{"formula": "ScLaPt2Al2", "sg": "No. 164", "case": "at 12 GPa", "xc": "BLYP", "density of states within about 0.2 eV of the Fermi energy [states/eV per atom]": 0.622}
{"formula": "ordered GeAs0.25P0.75", "sg": "No. 107", "case": "at 9 GPa", "xc": "PBEsol", "remark": "without LO-TO splitting", "maximum zone-center phonon frequency (no LO-TO splitting) [cm-1]": 347}
{"formula": "SrAuCuGe2", "sg": "No. 119", "case": "(001) biaxial strain, ε_∥ = +2.25%, ε_⊥ = 0", "xc": "HSE06", "density of states within about 0.2 eV of the Fermi energy [states/eV per atom]": 0.283, "strain energy [meV atom⁻¹]": 9.775, "half-trace of the in-plane stress tensor (compression negative) [GPa]": 3.281}
{"formula": "InNbO4", "sg": "F-43m", "xc": "r²SCAN+D3(BJ)", "remark": "without LO-TO splitting", "maximum zone-center phonon frequency (no LO-TO splitting) [cm-1]": 993, "observed": "InNbO4 (P2/c): highest zone-centre phonon = 817 cm⁻¹ (powder, Raman spectroscopy)"}
{"formula": "La2RhGa", "sg": "No. 38", "xc": "PBEsol", "frequency of the lowest Γ-point optical mode (negative values denote imaginary frequencies) [cm-1]": 58.35, "electron-phonon coupling parameter": 0.822, "mean free path of electrons at 300 K [nm]": 2.063}
{"formula": "Au2CuAgIn8", "sg": "No. 139", "xc": "BLYP", "E_f [eV/atom]": -0.1}
{"formula": "AgZnNO4", "sg": "No. 82", "xc": "v2-sregTM", "remark": "doubtful", "harmonic mean of the directional hole effective masses [m0]": 4.778}
{"formula": "K2SnHfTe3Se", "sg": "Pm", "xc": "mBEEF", "harmonic mean of the directional hole effective masses [m0]": 0.277, "ΔE_mix vs. P2/m K2SnHfSe4 and P2/m K2SnHfTe4 [meV atom⁻¹]": 10.31}
{"formula": "AgAlSnTe3S", "sg": "P1", "xc": "LDA", "remark": "doubtful: it includes the strain energy of another functional's geometry", "ΔE_mix vs. I-4 AgAlSnTe4 and I-4 AgAlSnS4 [meV atom⁻¹]": 13.25}
{"formula": "BaPt3", "sg": "R-3m", "case": "-1.5% uniaxial strain along [11-20]", "xc": "HSE06", "frequency of the lowest Γ-point optical mode (negative values denote imaginary frequencies) [cm-1]": 20.75}
{"formula": "ScAlB4", "sg": "Pmmm", "xc": "LDA", "density of states within about 0.4 eV of the Fermi energy [states/eV per atom]": 0.210, "ΔE_mix vs. P6/mmm ScB2 and P6/mmm AlB2 [meV atom⁻¹]": -21.19}
{"formula": "calcite (CaCO3)", "case": "+1.5% equibiaxial strain in (10-10)", "xc": "PET-MAD-S 1.6 (machine-learned potential)", "mean atomic volume [Å³/atom]": 13, "observed": "unstrained CaCO3 (R-3c): volume = 12.27 Å³/atom (diffraction)"}
{"formula": "CuC2N3", "sg": "Cmcm", "case": "+2% biaxial strain in the (010) plane, other dimensions held", "xc": "HSE06+D3", "calculated energy band gap [eV]": 3.9}
{"formula": "W4Mo3", "sg": "No. 160", "xc": "EAM (force field)", "mean atomic volume [Å³/atom]": 16}
{"formula": "BaPtZn3", "sg": "No. 107", "xc": "r²SCAN-L", "E_f [eV/atom]": -0.5}
{"formula": "CrMoAu10", "sg": "C2/m", "xc": "HSE06", "net spin moment [Bohr magnetons per atom]": 0.7}